According to Hartree-Fock+SOC, HgTe (F-43m) has a computed VBM–CBM gap of 4.64 eV. As measured, HgTe (F-43m) has a band gap of 0 eV (a semimetal, at an unstated temperature).
According to evGW0@PBEsol, YSeO3F (P2_1/m) (+1.5% axial strain along [100] at fixed cross-section) has a computed VBM–CBM gap of 6.79 eV.
At the GGA-PBEsol level, Cs2RbKCl2F2 (P2/m) (remark: doubtful) shows a mh* (harmonic average over directions) of 4.222 mₑ.
According to GGA-PBEsol, CeTeCl (P4/nmm) has a ΔEf of -1.76 eV per atom.
According to r²SCAN, Ti2WAl (P4/mmm) has an in-plane ρλ product of 11.63 10⁻¹⁶ Ω m² and a bulk resistivity × MFP, c direction of 17.89 10⁻¹⁶ Ω m².
According to r²SCAN, Ga5BN6 (P3m1) (remark: doubtful: two programs disagree under PBEsol) has a ΔEf of -0.56 eV per atom.
According to SevenNet-0 (machine-learned potential), Pt2ZnAl (P4/mmm) has an average volume per atom of 14.7 A^3/atom.
According to EAM (force field), L12 Pt3Ag (Pm-3m) (+0.8% uniaxial strain along [001]) (remark: without LO-TO splitting) has a highest phonon wavenumber at q = 0 (without LO–TO splitting) of 188 cm^-1.
According to r²SCAN, scheelite-type HfGeO4 (biaxial ε∥ = +1.2%, (001) plane) has a static relative permittivity of 16.6.
At the HSE06 level, NaHS (P2_1/m) shows a computed direct gap Eg,dir of 4.412 eV.
According to HSE06, ScCu2Ga (P4/mmm) has a ΔEf of -0.22 eV per atom.
At the r²SCAN level, CuNbO3 (C2/m) (biaxial ε∥ = +3%, (100) plane) (remark: doubtful) shows a static relative permittivity of 17.9.
According to GGA-PBEsol, ZrRuSn (P-62m) (remark: without LO-TO splitting) has a highest phonon wavenumber at q = 0 (without LO–TO splitting) of 226 cm^-1.
At the SevenNet-l3i5 (machine-learned potential) level, CeSnO4 (P4/mmm) (biaxial ε∥ = -1.5%, (001) plane) (remark: without LO-TO splitting) shows a highest phonon wavenumber at q = 0 (without LO–TO splitting) of 592 cm^-1.
At the PET-OMAD-S (machine-learned potential) level, CdZnIn4O8 (F-43m) shows a shear modulus (VRH average) of 47.43 GPa, a polycrystalline Young's modulus (Hill) of 128.1 GPa, an elastic stiffness constant C11 of 188.6 GPa, an elastic stiffness constant C12 of 120.3 GPa, an elastic stiffness constant C44 of 59.09 GPa and a Voigt-Reuss-Hill Poisson ratio ν_VRH of 0.351.
At the PET-OMAD-S (machine-learned potential) level, Y2ScZrP4 (P2/m) (remark: without LO-TO splitting) shows a highest phonon wavenumber at q = 0 (without LO–TO splitting) of 348 cm^-1.
At the BEEF-vdW level, Mg3CdO4 (Cmmm) (under 10 GPa) shows a computed VBM–CBM gap of 2.67 eV.
At the LDA level, Al6AsN5 (P31m) shows a ΔEf of -1.33 eV per atom.
According to HSE06@PBE, vacancy-ordered double perovskite Cs2TeBr6 has a computed direct gap Eg,dir of 2.936 eV.
At the r²SCAN level, LuTi2Co3 (P4/mmm) shows a D(E) averaged from about 0.4 eV below to about 0.4 eV above EF of 0.430 states/eV per atom, a spin polarization near EF of 60.25 % and a largest local spin magnetic moment μ_spin of 1.331 Bohr magnetons.
According to MACE-MPA-0 (machine-learned potential), FeRh2In (P4/mmm) (-3% strain applied along the [100] axis) has a minimum optical phonon frequency ω_min at the Γ point (imaginary modes negative) of 103.6 cm^-1.
According to optPBE-vdW, w-BN (P6_3mc) (under +3.38% shear between [1-100] and [11-20]) (remark: without LO-TO splitting) has a highest phonon wavenumber at q = 0 (without LO–TO splitting) of 1115 cm^-1. Experiment gives unstrained BN (hexagonal, AA' stacking, P63/mmc) a highest zone-centre phonon of 1366 cm⁻¹ (Raman spectroscopy).
At the GGA-PBEsol level, LaAl2Si2 (P-3m1) shows a bulk resistivity × MFP, c direction of 52.34 10⁻¹⁶ Ω m².
At the LDA level, BaPbHf2O6 (Cm) shows an electron effective mass m* of 0.56 mₑ.
According to HSE06, RuWCN (I4_1md) has a ΔEf of 0.42 eV per atom.
At the GGA-PBEsol level, Rb3BAs2 (C2/c) (under +3.6% shear between [001] and [010]) shows an E_strained − E_unstrained of 0.981 meV/atom and a tangential stress of 0.260 GPa.
At the GGA-PBEsol level, SrCaNiGa (R3m) (remark: without LO-TO splitting) shows a highest phonon wavenumber at q = 0 (without LO–TO splitting) of 221 cm^-1.
At the HSE06 level, Cu3PSe4 (P-43m) (-0.5% biaxial strain in the (001) plane) shows an E_strained − E_unstrained of 0.242 meV/atom and an average of the two in-plane principal stresses (tension taken as positive) of -0.374 GPa.
According to EV93, Ni2AgCuIn2 (P3m1) (-3% biaxial strain in the (11-20) plane) has a D(E) averaged from about 0.2 eV below to about 0.2 eV above EF of 0.468 states/eV per atom.
At the TPSSh level, Ba2MgS2Cl2 (I4/mmm) shows a computed direct gap Eg,dir of 3.731 eV.
According to r²SCAN, Zr2CS MAX phase (biaxial ε∥ = +3%, (10-10) plane) has a λ of 0.181 and an electron mean free path at room temperature of 16.41 nm.
According to PET-OMAD-S (machine-learned potential), Nb3Cu (Cmmm) (remark: without LO-TO splitting) has a highest phonon wavenumber at q = 0 (without LO–TO splitting) of 225 cm^-1.